{"formula": "magnesium cyanamide", "sg": "R-3m", "case": "(0001)-plane biaxial strain: +2%, cell clamped out of plane", "xc": "GW (G0W0@PBEsol)", "theoretical band gap Eg [eV]": 6.05}
{"formula": "hexagonal cadmium selenide", "xc": "r²SCAN", "remark": "doubtful", "average high-frequency dielectric constant": 6.402, "mean κ_lat (T = 300 K) [W m⁻¹ K⁻¹]": 7.751, "300 K lattice thermal conductivity (LTC) transverse to the c axis [W m⁻¹ K⁻¹]": 7.490, "lattice thermal conductivity κL along c at 300 K [W m⁻¹ K⁻¹]": 8.273, "Tr(κL)/3 at 300 K with zero isotopic mass variance [W m⁻¹ K⁻¹]": 7.943, "orientationally averaged refractive index in the long-wavelength limit": 2.530, "measured": "electronic permittivity 6.1 (wurtzite, directional average), thermal conductivity 9 W/(m K) (295 K), thermal conductivity 6.2 W/(m K) (hexagonal, point group 6mm, single crystal, in the basal plane, 293 K), thermal conductivity 6.9 W/(m K) (hexagonal, point group 6mm, single crystal, along c, 293 K), refractive index 2.55 (wurtzite, at 860 nm)"}